Simulation summary

Q: What does r2SCAN give for CdCl2-type NiBr2 (#166)?
A: The largest site-resolved magnetic moment is 1.54 μ_B, the saturation magnetization is 0.00 T and the E(lowest non-FM order) − E(FM) is -2 meV per magnetic atom.
When it is measured, the ordered moment is 2 μB (for Ni).

Q: What does r2SCAN give for Ga3AgGd2 (#156)?
A: The largest site-resolved magnetic moment is 7.14 μ_B, the saturation magnetization is 0.00 T, the spin polarization ratio at the Fermi energy (absolute value) is 0.0 % and the E(lowest non-FM order) − E(FM) is -7 meV per magnetic atom.

Q: What does r²SCAN+U give for NiB2O4 (#5)?
A: The largest site-resolved magnetic moment is 1.68 μ_B, the saturation magnetization is 0.00 T and the E(lowest non-FM order) − E(FM) is -7 meV per magnetic atom.

Task: estimate the r²SCAN+rVV10 result for CrLiSi2O6 pyroxene (#15).
Answer: largest site-resolved magnetic moment 2.37 μ_B, saturation magnetization 0.00 T and E(lowest non-FM order) − E(FM) -4 meV per magnetic atom
As measured, CrLiSi2O6 (P21/c) has an ordered moment of 2.06 μB (for Cr, by neutron diffraction).